{"compound": "Au4In7Sn", "space_group": "P-43m", "method": "PW91", "mean atomic volume [Å³ per atom]": 25.1}
{"compound": "tetragonal HfZrGe2O8", "space_group": "I-4, No. 82", "system": "+3% equibiaxial strain in (100)", "method": "MACE-MPA-0 (machine-learned potential)", "mean atomic volume [Å³ per atom]": 11.1}
{"compound": "rhombohedral Ba4CoRe2O12", "space_group": "R-3m, No. 166", "method": "PBE+U", "mean atomic volume [Å³ per atom]": 14.2}
{"compound": "cubic Mo6AlPt", "space_group": "Pm-3, No. 200", "method": "PBEsol", "mean atomic volume [Å³ per atom]": 15.1}
{"compound": "rhombohedral Bi2TiAlO6", "space_group": "R3, No. 146", "method": "PBEsol", "mean atomic volume [Å³ per atom]": 11.6}
{"compound": "NaCl-type InTe", "system": "+1% equibiaxial strain in (001)", "method": "PBE", "mean atomic volume [Å³ per atom]": 31.4, "observed": "unstrained InTe (Fm-3m): volume = 29.22 Å³/atom (diffraction)"}
{"compound": "VTaCSi", "space_group": "R3m", "system": "+1% uniaxial strain along [0001]", "method": "LDA", "mean atomic volume [Å³ per atom]": 12.5}
{"compound": "orthorhombic Co2Ni2SnSi7", "space_group": "Fmm2, No. 42", "method": "GFN1-xTB (tight binding)", "mean atomic volume [Å³ per atom]": 14.4}
{"compound": "HfZr2SnO8", "space_group": "I-4", "method": "PBEsol", "mean atomic volume [Å³ per atom]": 11.2}
{"compound": "NiFe", "space_group": "C2/m", "system": "-1.6% uniaxial strain along [001]", "method": "PET-OMat-S (machine-learned potential)", "mean atomic volume [Å³ per atom]": 11.2, "observed": "unstrained NiFe (P4/mmm): volume = 11.49 Å³/atom (diffraction)"}
{"compound": "monoclinic LaLuTa2O8", "space_group": "C2, No. 5", "method": "PET-OMat-S+D3(BJ) (machine-learned potential)", "mean atomic volume [Å³ per atom]": 12.7}
{"compound": "hexagonal MoN", "space_group": "P6_3/mmc, No. 194", "system": "-0.8% equibiaxial strain in (0001)", "method": "PET-OMat-S (machine-learned potential)", "mean atomic volume [Å³ per atom]": 10.0, "observed": "unstrained MoN (P63mc): volume = 10.01 Å³/atom (diffraction)"}
{"compound": "monoclinic Sr2SeSO2", "space_group": "Cc, No. 9", "system": "+2% equibiaxial strain in (001)", "method": "PBE+D4", "mean atomic volume [Å³ per atom]": 22.2}
{"compound": "orthorhombic Ta2Mo2Co11Ni", "space_group": "Amm2, No. 38", "system": "-1.5% equibiaxial strain in (001)", "method": "PBEsol", "mean atomic volume [Å³ per atom]": 11.1}
{"compound": "trigonal Sn2S2SeTe", "space_group": "P3m1, No. 156", "system": "-1% equibiaxial strain in (0001)", "method": "PBE+D3(BJ)", "mean atomic volume [Å³ per atom]": 24.8}
{"compound": "monoclinic Zr2Sn2SSe7", "space_group": "Cm, No. 8", "system": "-1.5% equibiaxial strain in (100)", "method": "PBE+D3(BJ)", "mean atomic volume [Å³ per atom]": 24.5}
{"compound": "cubic Ga3AlN4", "space_group": "P-43m, No. 215", "system": "+2% equibiaxial strain in (110)", "method": "PBE", "mean atomic volume [Å³ per atom]": 12.1}
{"compound": "α-Al2O3", "space_group": "R-3c", "system": "-1.2% biaxial strain in the (0001) plane", "method": "rigid-ion Morse (force field)", "mean atomic volume [Å³ per atom]": 8.2, "observed": "unstrained Al2O3 (R-3c): volume = 8.50 Å³/atom (diffraction)"}
{"compound": "In2GaAlO6", "space_group": "P-6m2", "method": "PBE+D3(BJ)-ATM", "mean atomic volume [Å³ per atom]": 11.4}
{"compound": "tetragonal BaSr2Nb3O9", "space_group": "P4/mmm, No. 123", "system": "+1.6% equibiaxial strain in (110)", "method": "PBEsol", "mean atomic volume [Å³ per atom]": 13.4}
{"compound": "monoclinic GeSiO4", "space_group": "C2, No. 5", "system": "+0.8% equibiaxial strain in (001)", "method": "PBE", "mean atomic volume [Å³ per atom]": 16.1}
{"compound": "tetragonal AlGaP2", "space_group": "P-4m2, No. 115", "system": "ordering with P-4m2 symmetry, 22% of pairs unlike", "method": "SevenNet-l3i5 (machine-learned potential)", "mean atomic volume [Å³ per atom]": 20.8}
{"compound": "rhombohedral RuCo", "space_group": "R-3m, No. 166", "method": "PET-OMat-S (machine-learned potential)", "remark": "not the ground state", "mean atomic volume [Å³ per atom]": 12.4}
{"compound": "orthorhombic CoGe2", "space_group": "Cmce, No. 64", "method": "LDA", "mean atomic volume [Å³ per atom]": 13.7}